First-principles data

Mn3FeAl4 (P4/mmm) was studied in PBEsol+SOC, where its magnetic moment per atom equals 0.76 Bohr magnetons per atom.
Within DFT-PBEsol, TaAu3 (Pmmn) is found to have an incompressibility of 206 GPa.
Within PET-MAD-S 1.6 (machine-learned potential), Ta$_{2}$TiMo$_{5}$ (I4/mmm) is found to have an E$_{form}$ of -0.16 eV per atom.
CdMnOS (Pmmn) (spins up-down-up-down) was studied in DFT (LDA), where its maximum local spin moment equals 3.222 μ_B.
As2S3 (Pnma) was studied in LDA (VWN), where its average electron effective mass equals 0.35 m_e.
Sc5Pt4Hg (P4/mmm) was studied in DFT-PBEsol, where its E$_{form}$ equals -1.07 eV per atom.
Within DFT-r2SCAN, TaNbNiAl$_{5}$ (Pmm2) is found to have a lattice constant a of 3.759 Å, a b lattice parameter of 3.797 Å, a lattice constant c of 8.525 Å, a crystallographic density D$_{x}$ of 6.380 g/cm^3 and a mean nearest-neighbor separation of 2.661 Å.
Ba$_{3}$MgTa$_{2}$O$_{9}$ (P$\bar{3}$m1) (at 3 GPa) was studied in DFT-PBEsol (remark: doubtful), where its hole conductivity effective mass (directional harmonic mean) equals 1.242 m_e.
IrPtNi$_{2}$Al$_{4}$ (I4mm) was studied in DFT-PBEsol, where its average volume per atom equals 12.9 Å³ per atom.
Within DFT-PBEsol, AgHgSbSe$_{2}$ (P2$_{1}$/m) (remark: doubtful) is found to have a lattice constant a of 6.271 Å and a lattice constant c of 8.310 Å.
Experiment gives Fe2CoGe (F-43m) a saturation moment per atom of 1.35 μB (polycrystal, 5 K, SQUID magnetometry at 5 T). Fe2CoGe (F-43m) was studied in DFT-PBEsol, where its magnetic moment per atom equals 1.25 Bohr magnetons per atom.
RhNiAl (P3m1) was studied in PET-OMat-S (machine-learned potential), where its stiffness matrix element C44 equals 71.53 GPa, its ν$_{VRH}$ equals 0.296, its v$_{L}$ (polycrystal) equals 5.873 km s⁻¹, its transverse elastic wave velocity in the polycrystal equals 3.159 km s⁻¹ and its Debye temperature Θ$_{D}$ from the average sound velocity equals 442.5 K.